Simulation summary

Hf2Si3C5 in P3m1 | PET-OMAD-S+D3(BJ) (machine-learned potential) | volume per atom: 12 A^3/atom
MoCo3Ge4 in R3 | DFT-PBE | N(E) within ~0.2 eV of EF: 0.760 states/eV per atom | spin polarisation near the Fermi level: -14.49 % | largest local magnetic moment (spin contribution): 0.536 μB
rhombohedral HfMoCSi in R3m, No. 160, on the lattice of TiMoCSi | DFT-PBEsol | N(E) within ~0.2 eV of EF: 0.609 states/eV per atom | mean Fermi velocity ⟨vF⟩: 3.870 10⁵ m/s
monoclinic InVSe4 in P2_1/c, No. 14, spins ferromagnetic | DFT-PBE | magnetic moment: 0.3 Bohr magnetons per atom
CaMgCd2Cl8 in P2/m, +3.38% shear strain between [010] and [100] | PBE+D3(BJ) | mean nearest-neighbour distance: 2.598 Å | shortest Cd–neighbor distance in the first coordination shell: 2.623 Å | distance from cadmium to the furthest atom in its first coordination sphere: 2.688 Å
trigonal GeSi3C3Sn in P3m1, No. 156, -0.8% uniaxial strain along [11-20] | DFT-PBE | volume per atom: 14 A^3/atom
TaNb3P4 in Pmm2 | MACE-MPA-0 (machine-learned potential) (remark: without LO-TO splitting) | highest optical phonon frequency at Γ: 294 cm^-1
AgGaOS in P3m1, at 5 GPa | DFT-PBEsol | volume per atom: 15 A^3/atom
Co2Pd in Immm, +3% biaxial strain in the (001) plane | DFT-PBE | N(E) within ~0.2 eV of EF: 1.165 states/eV per atom | mean Fermi velocity ⟨vF⟩: 2.838 10⁵ m/s | spin polarisation near the Fermi level: -76.15 % | largest local magnetic moment (spin contribution): 1.827 μB
tetragonal MgPbO2 in P4mm, No. 99, at 3 GPa | PET-MAD-S 1.6 (machine-learned potential) (remark: doubtful: it relaxed to a cell whose proportions differ from the given one's by over 8%) | volume per atom: 16 A^3/atom
trigonal Be2TaScSi2 in P-3m1, No. 164, at 4 GPa | DFT-PBE | volume per atom: 13 A^3/atom
hexagonal ZnIn2PbO6 in P-6m2, No. 187 | SevenNet-l3i5 (machine-learned potential) | E_form: -1.2 eV per atom
YbAu2In in Fm-3m, -1.5% biaxial strain in the (111) plane | DFT-PBEsol | volume per atom: 20 A^3/atom; vs measured: unstrained YbAu2In (Fm-3m): volume 20.18 Å³/atom (diffraction)
Sb in Cmce | SCAN | N(E) within ~0.4 eV of EF: 0.254 states/eV per atom
orthorhombic CoRu in Cmme, No. 67 | DFT-PBE | E_form: 0.4 eV per atom
Cr2SeTe in Pmn21, +2.4% uniaxial strain along [100], other dimensions held | DFT (LDA) | theoretical band-gap energy: 0.0 eV
orthorhombic HfSn2GeO8 in Pmmm, No. 47, +1.6% biaxial strain in the (100) plane | DFT-PBEsol | lattice parameter a: 3.102 Å | cell parameter along the b axis: 6.769 Å | lattice constant c: 6.799 Å | mass per unit volume: 7.172 g/cm3 | mean nearest-neighbour distance: 2.018 Å | shortest Ge–neighbor distance in the first coordination shell: 1.978 Å
tetragonal AgZn in P4/mmm, No. 123, started as Cmmm | DFT-PBEsol | bulk modulus: 115 GPa
rhombohedral ordered Ga0.5Al0.5P in R3m, No. 160, -3% uniaxial strain along [1-100] | DFT-PBE | electron effective mass: 0.31 m0
Be2TaVC2 in P-6m2, -0.75% biaxial strain in the (10-10) plane | DFT-r2SCAN | N(E) within ~0.2 eV of EF: 0.429 states/eV per atom
rhombohedral In2Ga2NSb3 in R3m, No. 160 | MACE-MPA-0 (machine-learned potential) (remark: without LO-TO splitting) | highest optical phonon frequency at Γ: 516 cm^-1
trigonal ordered Mg0.25Cd0.5Zn0.25O in P3m1, No. 156 | PET-OMat-S (machine-learned potential) | volume per atom: 15 A^3/atom
rhombohedral DyZnPO in R-3m, No. 166 | DFT-PBEsol | N(E) within ~0.2 eV of EF: 1.632 states/eV per atom | spin polarisation near the Fermi level: -96.20 % | largest local magnetic moment (spin contribution): 4.745 μB
HfWN2 in P3m1 | DFT-PBE | E_form: -0.7 eV per atom
TiSnSi2O8 in Imm2 | HSEsol (remark: doubtful: it includes the strain energy of another functional's geometry) | total-energy difference E − E(ordered Immm): -2.185 meV atom⁻¹
tetragonal AuAsO2 in P4mm, No. 99 | DFT-r2SCAN | mean Fermi velocity ⟨vF⟩: 2.890 10⁵ m/s
monoclinic GeSi2O6 in C2, No. 5, +3% uniaxial strain along [100] | DFT-PBE (remark: without LO-TO splitting) | highest optical phonon frequency at Γ: 1083 cm^-1
rhombohedral Co3NiSi4 in R3, No. 146, -1% biaxial strain in the (0001) plane | PET-OMAD-S (machine-learned potential) | strain energy: 2.794 meV atom⁻¹ | average in-plane stress (tensile positive): -4.242 GPa
HfZrGe2S8 in P2 | DFT-PBEsol (remark: doubtful: it relaxed to a cell whose proportions differ from the given one's by over 8%) | volume per atom: 23 A^3/atom
monoclinic MnGaSe2I in P2/m, No. 10 | MS2 (remark: not the ground state) | theoretical band-gap energy: 0.0 eV
trigonal SbTaAs2I2 in P3m1, No. 156, at 4 GPa | PBE+D3(BJ) | N(E) within ~0.2 eV of EF: 0.728 states/eV per atom
rhombohedral Ti4VN5 in R-3m, No. 166 | DFT-r2SCAN | E_form: -1.8 eV per atom